Al2AsP (R3m), +1% biaxial strain in the (11-20) plane by GGA-PBE -> average volume per atom 23 Å³ per atom
parkerite-type Bi2Ni3S2 by GGA-PBE -> average volume per atom 19 Å³ per atom [observed: volume 18.28 Å³/atom (diffraction)]
ordered Cd0.5Zn0.5S (P63mc), -1% equibiaxial strain in (10-10) by GGA-PBEsol -> average volume per atom 22 Å³ per atom
HfS2Se2Sn (P3m1), under 1 GPa by DFT-LDA -> average volume per atom 22 Å³ per atom
Ba2O9Sn3Sr (P4/mmm), +1.5% equibiaxial strain in (001) by PET-MAD-S 1.6+D3(BJ) (machine-learned potential) -> average volume per atom 14 Å³ per atom
AsCd2I (P-6m2) by GGA-PBEsol -> average volume per atom 26 Å³ per atom
HfPt2S8Ti (C2/m) by PET-MAD-S 1.6 (machine-learned potential) -> average volume per atom 21 Å³ per atom
Fe (elemental iron) (Fm-3m) by r²SCAN (remark: doubtful) -> average volume per atom 10 Å³ per atom [observed: Fe (Im-3m): volume 11.73 Å³/atom (diffraction)]
N3TaZr2 (I4/mmm), +3% [100] uniaxial strain by r²SCAN -> average volume per atom 12 Å³ per atom
ordered Zr0.25Ti0.75O2 (Cmmm), -1.6% equibiaxial strain in (010) by GGA-PBE -> average volume per atom 11 Å³ per atom
In5Ga2PAs6 (R3m), -0.75% biaxial strain in the (0001) plane by SevenNet-0 (machine-learned potential) -> average volume per atom 27 Å³ per atom
ordered Hf0.25Ti0.75O2 (Immm) by GFN1-xTB (tight binding) -> average volume per atom 10 Å³ per atom
PdPtSi2 (Cc), +2% equibiaxial strain in (010) by GGA-PBE -> average volume per atom 16 Å³ per atom
MgGeN2 (magnesium germanium nitride) (R-3m) by PET-OMat-S+D3(BJ) (machine-learned potential) -> average volume per atom 9 Å³ per atom
CuO2Tl (P4/mmm), under 12 GPa by GGA-PBE -> average volume per atom 12 Å³ per atom
PPbTeY (P4/mmm) by vdW-DF-cx -> average volume per atom 28 Å³ per atom
A-type lutetium(III) oxide by GGA-PBE -> average volume per atom 13 Å³ per atom [observed: Lu2O3 (I213): volume 14.02 Å³/atom (diffraction)]
wurtzite Si0.5Ge0.5 (P63mc), +2.4% equibiaxial strain in (0001) by GFN1-xTB (tight binding) -> average volume per atom 24 Å³ per atom
Ag (metallic silver) (R-3m) by PET-OMAD-S (machine-learned potential) -> average volume per atom 17 Å³ per atom [observed: Ag (Fm-3m): volume 16.87 Å³/atom (diffraction)]
boron carbide (B13C2) by GGA-PBE -> average volume per atom 7 Å³ per atom
Nowotny–Juza lithium zinc arsenide by GGA-PBE -> average volume per atom 18 Å³ per atom
K2O (Fm-3m) by PET-MAD-S 1.6 (machine-learned potential) -> average volume per atom 22 Å³ per atom [observed: volume 22.22 Å³/atom (diffraction)]
zinc-blende gallium mononitride, +1.5% [001] uniaxial strain by GGA-PBE -> average volume per atom 12 Å³ per atom [observed: unstrained GaN (P63mc): volume 11.52 Å³/atom (diffraction)]
BNaPt3 (P6/mmm) by GGA-PBEsol -> average volume per atom 15 Å³ per atom [observed: volume 14.67 Å³/atom (diffraction)]
cadmoselite (cadmium(II) selenide), -3% [0001] uniaxial strain by LAK -> average volume per atom 30 Å³ per atom [observed: unstrained CdSe (P63mc): volume 28.05 Å³/atom (diffraction)]
ClNV (Cmmm), under 2 GPa by PET-OMat-S (machine-learned potential) -> average volume per atom 14 Å³ per atom
Sb4Se3Te3 (P-1), -1% biaxial strain in the (001) plane by PBE+D3(BJ) (remark: doubtful: it relaxed to a cell whose proportions differ from the given one's by over 8%) -> average volume per atom 29 Å³ per atom
Ga2InN2Sb (Imm2) by PET-OMat-S (machine-learned potential) -> average volume per atom 18 Å³ per atom
CNb3S2 (P-3m1), under 9 GPa by GGA-PBEsol -> average volume per atom 13 Å³ per atom
ordered Ta0.5Nb0.5Ru (P4/mmm), -3.6% equibiaxial strain in (001) by GGA-PBE -> average volume per atom 16 Å³ per atom
VNbO4 (Cmmm), +0.5% biaxial strain in the (001) plane by GGA-PBE -> average volume per atom 11 Å³ per atom
L12 MnPt3, under 3 GPa by PET-OMat-S (machine-learned potential) -> average volume per atom 15 Å³ per atom [observed: MnPt3 (Pm-3m) at ambient pressure: volume 14.80 Å³/atom (diffraction)]